Task: estimate the GAM result for Cs2InF5 in P4/mmm (-0.75% biaxial strain in the (001) plane).
Answer: V/N 24.6 Å^3/atom

Task: estimate the r2SCAN result for rhombohedral In5Ga2PSb6 in R3m (biaxially strained by +2% in the (0001) plane).
Answer: V/N 32.9 Å^3/atom

Q: What does GAM give for B1 TlCl (biaxially strained by -1% in the (110) plane)?
A: The V/N is 35.8 Å^3/atom.
Experiment gives unstrained TlCl (Pm-3m) a volume of 29.68 Å³/atom (diffraction).

Task: estimate the r2SCAN+SOC result for orthorhombic Ti6MoCu in Pmmm.
Answer: V/N 16.1 Å^3/atom

Task: estimate the r2SCAN result for orthorhombic TaV3Pd4 in Fmm2.
Answer: V/N 14.8 Å^3/atom

Task: estimate the PBEsol result for tetragonal SrPdMnGe2 in I-4m2.
Answer: V/N 19.1 Å^3/atom

Task: estimate the mBEEF result for orthorhombic ordered GaTa0.5Nb0.5O4 in Cmmm (under 6 GPa).
Answer: V/N 10.6 Å^3/atom

Task: estimate the PBEsol result for rhombohedral LiVC2O6 in R-3.
Answer: V/N 9.1 Å^3/atom

Q: What does PBEsol give for CaNbVO6 in P1 (remark: doubtful: it relaxed to a cell whose proportions differ from the given one's by over 8%)?
A: The V/N is 12.8 Å^3/atom.

Q: What does r2SCAN give for ZrNbO4 in R-3m (-1% uniaxial strain along [0001])?
A: The V/N is 10.6 Å^3/atom.

Q: What does BEEF-vdW give for monoclinic C34H28N4 in C2/m (under 6 GPa)?
A: The V/N is 8.1 Å^3/atom.
When C34H28N4 (C2/m) at ambient pressure is measured, the volume is 10.25 Å³/atom (296 K, diffraction).

Q: What does PET-OMat-S (machine-learned potential) give for rhombohedral HfZrNbN2 in R3m?
A: The V/N is 13.7 Å^3/atom.

Task: estimate the PET-OMAD-S (machine-learned potential) result for cubic ordered Sn0.5Si2.5N4 in F-43m.
Answer: V/N 9.1 Å^3/atom

Task: estimate the PBEsol result for cubic ordered Ba0.5Ca0.5Ta0.5Nb0.5O3 in F-43m (uniaxial [001] strain of +1%).
Answer: V/N 13.2 Å^3/atom

Q: What does r2SCAN+D3(BJ) give for C6Cl4O2 in P21/c (+4.5% biaxial strain in the (001) plane)?
A: The V/N is 17.3 Å^3/atom.
Experimentally, unstrained C6Cl4O2 (P21/c) has a volume of 16.71 Å³/atom (123 K, diffraction).

Q: What does HSE06 give for tetragonal Li4MnTe4 in I-42m?
A: The V/N is 28.3 Å^3/atom.

Q: What does r2SCAN+D4 give for C26H16O2 in P21/c (at 1 GPa)?
A: The V/N is 9.0 Å^3/atom.
Experimentally, C26H16O2 (P21/c) at ambient pressure has a volume of 10.26 Å³/atom (296 K, diffraction).

Task: estimate the PET-MAD-S 1.6 (machine-learned potential) result for tetragonal Rb2CuBr7 in I4/mmm.
Answer: V/N 34.1 Å^3/atom

Q: What does PET-OMat-S (machine-learned potential) give for rhombohedral La2VNiO6 in R-3 (biaxially strained by +1% in the (0001) plane) (remark: not the ground state)?
A: The V/N is 12.4 Å^3/atom.

Q: What does PBEsol give for tetragonal La2Cu4P3 in I-4m2?
A: The V/N is 17.2 Å^3/atom.

Q: What does r2SCAN give for rhombohedral YScN2 in R-3m?
A: The V/N is 13.1 Å^3/atom.

Q: What does PBEsol give for rhombohedral Y3ScO6 in R3 (uniaxial [0001] strain of -0.8%)?
A: The V/N is 13.4 Å^3/atom.

Q: What does SevenNet-l3i5 (machine-learned potential) give for monoclinic Ta2O5 in C2/m (biaxially strained by -0.75% in the (010) plane)?
A: The V/N is 18.4 Å^3/atom.
Measurements on unstrained Ta2O5 (Pmmm) find a volume of 12.73 Å³/atom (diffraction).

Task: estimate the vdW-DF-cx result for orthorhombic C2H3As in Cmc21.
Answer: V/N 13.8 Å^3/atom